With r²SCAN, we obtain for Pb3SnO6 (space group R-3) (at 3 GPa) a volume of 14.1 Å³/atom. Calculations on Co<sub>2</sub>Sc<sub>3</sub>Mg (space group No. 123) with r²SCAN yield a volume of 18.4 Å³/atom. Calculations on ZrS<sub>2</sub> (zirconium disulfide) (space group No. 166) (biaxially strained by +1% in the (0001) plane) with MACE-MPA-0+D3(BJ) (machine-learned potential) yield a volume of 22.7 Å³/atom. Calculations on GaAsO<sub>4</sub> (gallium arsenate) (space group No. 65) with r²SCAN yield a volume of 9.6 Å³/atom. In experiments on GaAsO4 (P3121), the volume is 13.61 Å³/atom (173 K, diffraction). Calculations on Ag (silver) (space group No. 225) with r²SCAN yield a volume of 17.3 Å³/atom. When it is measured, the volume is 17.05 Å³/atom (293 K, diffraction). With vdW-DF2, we obtain for ilmenite-type sodium niobate (biaxially strained by +1% in the (0001) plane) a volume of 13.7 Å³/atom. Experiment gives unstrained NaNbO3 (R-3) a volume of 12.83 Å³/atom (diffraction). With MS0, we obtain for BaSiF<sub>6</sub> (barium hexafluorosilicate) (space group No. 166) (+3% strain applied along the [0001] axis) a volume of 13.4 Å³/atom. In experiments on unstrained BaSiF6 (R-3m), the volume is 13.08 Å³/atom (diffraction). With MS2, we obtain for Ba3Y (space group Fm-3m) a volume of 51.6 Å³/atom. With r²SCAN, we obtain for Pd<sub>4</sub>SO<sub>3</sub> (space group No. 121) a volume of 13.9 Å³/atom. Calculations on Ba<sub>5</sub>Sb<sub>2</sub>P<sub>2</sub> (space group No. 9) with MS-PBEl yield a volume of 37.7 Å³/atom. With LDA, we obtain for AuSrP (space group No. 63) a volume of 21.9 Å³/atom. Calculations on WO3 (space group P-421m) with TM yield a volume of 14.2 Å³/atom. When WO3 (P21/c) is measured, the volume is 13.24 Å³/atom (diffraction). With rev-vdW-DF2, we obtain for Ga<sub>2</sub>TeS<sub>4</sub> (space group No. 12) a volume of 23.5 Å³/atom. Calculations on ordered Ca<sub>0.5</sub>Sr<sub>0.5</sub>Se<sub>0.5</sub>Te<sub>0.5</sub> (space group No. 160) with SCAN yield a volume of 31.6 Å³/atom. Calculations on Al<sub>2</sub>NiMo (space group No. 225) (biaxially strained by +3% in the (001) plane) with GGA-PBEsol yield a volume of 13.7 Å³/atom. Calculations on W<sub>2</sub>NbZrC<sub>2</sub> (space group No. 6) with r2SCAN+rVV10 yield a volume of 13.7 Å³/atom. With CHGNet 0.3.0 (machine-learned potential), we obtain for Co3Al2Ge2 (space group Immm) (-0.5% biaxial strain in the (100) plane) a volume of 13.0 Å³/atom. With r²SCAN, we obtain for GaLaOSe<sub>2</sub> (space group No. 57) a volume of 20.4 Å³/atom. Calculations on delafossite CoPdO<sub>2</sub> (space group No. 166) (+1% strain applied along the [0001] axis) with GGA-PBEsol yield a volume of 10.1 Å³/atom. Calculations on Pd2Ag2Al (space group I4/mmm) with EAM (force field) (remark: doubtful: it relaxed to a cell whose proportions differ from the given one's by over 8%) yield a volume of 15.9 Å³/atom. Calculations on SnPd<sub>2</sub>Cu (space group No. 225) with BEEF-vdW yield a volume of 16.2 Å³/atom. Calculations on kesterite SnCu<sub>2</sub>MgSe<sub>4</sub> with HSE yield a volume of 24.3 Å³/atom. With rVV10, we obtain for InGaSb (space group P63/mmc) a volume of 26.5 Å³/atom. Calculations on HfS<sub>2</sub> (hafnium disulfide) (space group No. 29) with rMS-RPBEl yield a volume of 19.9 Å³/atom.